Computed values

GaAs in R-3m, #166 | PBE0@PBE | computed smallest valence-to-conduction band gap at the same k-point 1.745 eV; vs experiment: GaAs (cubic, F-43m): band gap 1.4 eV (298 K)
InGa2Se3 in Cm, sheet, 2 layers | HSE06@PBE | computed smallest valence-to-conduction band gap at the same k-point 1.993 eV
PdP2 in C2/c | PBE | computed smallest valence-to-conduction band gap at the same k-point 0.557 eV
SnGe2SSe2 in P3m1, (11-20) surface, 7.9 Å film | HSE03 | computed smallest valence-to-conduction band gap at the same k-point 1.217 eV
gamma-GaSe in R3m, #160, free-standing 2D crystal, thickness of 2 layers | HSE06@PBE | computed smallest valence-to-conduction band gap at the same k-point 2.256 eV; vs experiment: GaSe (R3m): band gap 3.5 eV (film, doped, 1 layer, 77 K, Scanning tunnelling spectroscopy)
Sc2GaAlN4 in P4/mmm, (110) surface, 10.8 Å film | PBEsol | computed smallest valence-to-conduction band gap at the same k-point 0.438 eV
rock-salt PbTe in Fm-3m, #225 | HSE06@PBE | computed smallest valence-to-conduction band gap at the same k-point 1.102 eV; vs experiment: smallest direct gap 0.32 eV (rocksalt, 300 K)
MoSSe in P63mc, #186, free-standing 2D crystal, thickness of 2 layers | HSE06@PBE | computed smallest valence-to-conduction band gap at the same k-point 1.560 eV
(11-20) CaZn2As2 surface in P-3m1, #164, d_slab = 8.4 Å | HSE06@PBE | computed smallest valence-to-conduction band gap at the same k-point 1.543 eV
WSeTe in Pnnm, #58, free-standing 2D crystal, number of layers: 1 | HSE06@PBE | computed smallest valence-to-conduction band gap at the same k-point 1.939 eV
(110) ordered Sc0.5Al0.5N surface in P4/mmm, #123, d_slab = 12.8 Å | HSE06 | computed smallest valence-to-conduction band gap at the same k-point 2.342 eV
PbSn2O3 in Pmmn, #59, free-standing 2D crystal, number of layers: 1 | HSE06@PBE | computed smallest valence-to-conduction band gap at the same k-point 3.475 eV
(001) B1 CaS surface, d_slab = 8.5 Å | WC | computed smallest valence-to-conduction band gap at the same k-point 2.368 eV; vs experiment: bulk CaS (Fm-3m): smallest direct gap 5.3 eV
(010) ordered GaAs0.75Sb0.25 surface in Cm, #8, d_slab = 10.2 Å | vdW-DF-cx | computed smallest valence-to-conduction band gap at the same k-point 1.129 eV; vs experiment: GaAs0.75Sb0.25 (alloy, F-43m): band gap 1.08 eV (film, 300 K, photoemission)
(0001) corundum-type Ga2O3 surface, d_slab = 11.2 Å | PBE | computed smallest valence-to-conduction band gap at the same k-point 2.831 eV; vs experiment: bulk Ga2O3 (corundum, R-3c): smallest direct gap 5.32 eV
NaBS2 in P21/c, #14 | HSE06 | computed smallest valence-to-conduction band gap at the same k-point 3.116 eV
ordered Hf0.5Zr0.5Se2 in P21/m, #11 | PBE+D3(BJ) (remark: doubtful: the gap is so narrow that the bands may be crossed or inverted) | computed smallest valence-to-conduction band gap at the same k-point 0.329 eV
WSTe in P63mc, #186, free-standing 2D crystal, number of layers: 1 | PBE+D3(BJ) | computed smallest valence-to-conduction band gap at the same k-point 1.684 eV
BiSbSe2Te in R-3m, #166, free-standing 2D crystal, thickness of 2 layers | PBEsol+D3 | computed smallest valence-to-conduction band gap at the same k-point 0.695 eV; vs experiment: bulk BiSbSe2Te (alloy, R-3m): band gap 0.16 eV (300 K, onset of infrared transmittance)
ordered PbSe0.5Te0.5 in R-3m, #166 | LDA | computed smallest valence-to-conduction band gap at the same k-point 0.464 eV; vs experiment: PbSe0.5Te0.5 (alloy, Fm-3m): band gap 0.3 eV (300 K, optical gap)
Sc2TiSiO7 in Cm, #8 | HSE06 | computed smallest valence-to-conduction band gap at the same k-point 6.009 eV
SiO2, (100)-cut slab, thickness of about 8 Å, with substitution of the outermost O by Se | HSE06 | computed smallest valence-to-conduction band gap at the same k-point 4.763 eV
ZnSe, (110) film, about 8 Å thick, with O for the outermost Se | revPBE | computed smallest valence-to-conduction band gap at the same k-point 0.640 eV
LaSO in Cmce, #64 | r2SCAN | computed smallest valence-to-conduction band gap at the same k-point 2.396 eV